DFT results

HSE06 predicts that a selenium substitutional on germanium in chalcopyrite MgGeP2 (25% Se) has a calculated maximum bandgap in the neighbourhood of the Fermi energy of 0.494 eV and a calculated gap between the highest occupied and lowest unoccupied levels of 0.494 eV. In experiments on undoped MgGeP2 (sphalerite, F-43m), the band gap is 2.0 eV.
HSE06 gives a chlorine substitutional on sulfur (site 1 of 3) in Li3PS4 [Pmn21, orthorhombic] (1 in 16) a calculated maximum bandgap in the neighbourhood of the Fermi energy of 1.731 eV, a calculated gap between the highest occupied and lowest unoccupied levels of 1.731 eV, a net spin magnetization integrated over the cell of 1 μB and a maximum local spin moment of 0.278 μB.
DSH predicts that α-AgGaO2 [R-3m, rhombohedral] has a calculated maximum bandgap in the neighbourhood of the Fermi energy of 2.496 eV and a calculated gap between the highest occupied and lowest unoccupied levels of 2.496 eV. In experiments on it, the band gap is 2.5 eV (3-layer polytype, powder, diffuse reflectance).
PBEsol gives In5GaAl3As9 [P1, triclinic] (far pair) a calculated maximum bandgap in the neighbourhood of the Fermi energy of 0.333 eV and a calculated gap between the highest occupied and lowest unoccupied levels of 0.333 eV.